Calculated properties

Q: What does r2SCAN give for rhombohedral Mg1 O6 Sr3 Zr1 (R3̄c)?
A: The formation enthalpy is -3.21 eV/atom.

Q: What does r2SCAN+rVV10 give for cubic Cl2 Pb1 (Fm3̄m)?
A: The formation enthalpy is -1.43 eV/atom.
Experimentally, Cl2 Pb1 (orthorhombic, Pnma) has a formation enthalpy of -359 kJ/mol, or -1.24 eV/atom.

Q: What does r2SCAN+rVV10 give for tetragonal Pu1 Sb1 Zr1 (I4/mmm)?
A: The formation enthalpy is -0.74 eV/atom.

Q: What does r2SCAN+rVV10, averaged at 300 K give for hexagonal Bi1 F8 In1 (P6₂22)?
A: The average hole effective mass is 26.69 mₑ.

Q: What does r2SCAN+rVV10 give for monoclinic Te3 Zr1 (P2₁/m)?
A: The cell volume per atom is 29.5 Å3/atom.
Experiment gives it a volume of 28.95 Å³/atom (293 K, diffraction).

Task: estimate the PBEsol result for the (001) surface of silicon after addition of 1 Cl and 2 F and removal of 1 Si (geometry 230415).
Answer: energy change from the start -0.74 eV

Task: estimate the r2SCAN+rVV10 result for triclinic Br2 Se2 W3 (P1̄).
Answer: formation enthalpy -0.36 eV/atom

Task: estimate the PBE result for the (1 0 0) surface of NaCl-type LaBi.
Answer: specific surface energy 0.45 J/m^2

Task: estimate the r2SCAN result for the (1 0 0) surface of tetragonal Ca1 Ni2 Si2 (I4/mmm) (without spin polarization).
Answer: work function φ 4.02 eV

Q: What does r2SCAN+rVV10 give for triclinic Re4 Se5 Te3 (P1)?
A: The net magnetic moment μ is 0.00 μ_B/atom.

Q: What does the study of a molecule's splitting in DFT (r2SCAN, on a path from the gas that only a learned potential relaxed) give for the (101̄0) surface of hexagonal B2 Mg1 Ni3 (P6₂22) (remark: on the MgNi side of (10−10))?
A: The dissociative adsorption barrier of gas-phase H₂ (r2SCAN) is 0.00 eV.

Task: estimate the r2SCAN result for hexagonal Lu1 P3 Rh6 Si1 (P6̄m2).
Answer: cell volume per atom 14.1 Å3/atom